Simulation summary

When a ZrO2(100) slab (Pca2_1) (10.5 Å thick film) is calculated with optB88-vdW, the computed band gap is 3.5 eV. Experimentally, bulk ZrO2 (phase not stated) has a band gap of 5.8 eV.

When a (100) film of RuCoGeSi (about 14 Å thick (on the ordered crystal's own axes), with Sn for the outermost Ge) is calculated with r²SCAN, the computed band gap is 0.0 eV.

We ran HSE06 on Zr4Se3S5 (P1) and found that its computed band gap is 1.3 eV.

We ran LDA on a sheet of ZnSnSe2 (R3m) (3L) (remark: doubtful: the gap is so narrow that the bands may be crossed or inverted) and found that its computed band gap is 0.0 eV.

We ran HSE06 on GeSiN2O (Cm) and found that its computed band gap is 5.1 eV.

When an YKS2(11-20) slab (R-3m) (4.1 Å thick film) is calculated with HSE06@PBE, the computed band gap is 4.1 eV. When YKS2 (R-3m) is measured, the band gap is 4.01 eV (doped, band edge in photoluminescence excitation).

When the (10-10) surface of hcp Cu (P63/mmc) (13.1 Å film) is calculated with PBEsol, the computed band gap is 0.0 eV. When bulk Cu (phase not stated) is measured, the band gap is 0 eV (a metal, no gap).

When Ga2AlNP2 (Imm2) is calculated with HSE06@PBE, the computed band gap is 1.2 eV.

When inverse perovskite PbBa3O (Pm-3m) is calculated with HSE06, the computed band gap is 0.0 eV.

We ran PBE on the (100) surface of ScNbSi2 (Pmn21) (7.3 Å film) and found that its computed band gap is 0.0 eV.

When B2AlP2As (P3m1) is calculated with HSE06, the computed band gap is 1.3 eV.

We ran PW91 on a sheet of In2SeS (P6_3mc) (2L) and found that its computed band gap is 1.2 eV.

We ran PBEsol on a θ-Al2O3(001) slab (C2/m) (21.9 Å thick film) and found that its computed band gap is 2.9 eV. Experimentally, bulk Al2O3 (θ, C2/m) has a band gap of 7.4 eV.

We ran HSE06 on TiO2 (P3_121) and found that its computed band gap is 4.9 eV. Experimentally, TiO2 (phase not stated) has a band gap of 3.3 eV.

We ran PBE0@PBE on HfGe2N4 (Fd-3m) and found that its computed band gap is 4.1 eV.

We ran PBEsol on Ga2BaLi2 (I4/mmm) and found that its computed band gap is 0.0 eV.

When Hg2Cd4SSe5 (P1) is calculated with HSE03, the computed band gap is 0.8 eV.

We ran LDA on the (11-20) surface of AuInTe2 (P3m1) (4.6 Å film) and found that its computed band gap is 1.5 eV.

We ran HSE06 on Pb2TeS (R-3m) and found that its computed band gap is 1.0 eV.

We ran PBEsol on a Ga4InAs5(100) slab (I-4) (13.7 Å thick film) and found that its computed band gap is 0.7 eV. When Ga0.8In0.2As (alloy, F-43m) is measured, the band gap is 1.13 eV (film, 300 K, direct; epitaxial single crystal on (100) GaAs, n = 1e17-1e18 cm-3, electroreflectance).

We ran WC on ScGaN2 (P4/mmm) and found that its computed band gap is 0.0 eV.

When a GaSc2N3(10-10) slab (P-3m1) (10.9 Å thick film) is calculated with PBE, the computed band gap is 1.1 eV.

When an Al2InAs3(11-20) slab (P3m1) (8.2 Å thick film) is calculated with HSE06@PBE, the computed band gap is 1.9 eV.

When a sheet of GeSSe (P3m1) (4L) is calculated with LDA, the computed band gap is 0.0 eV.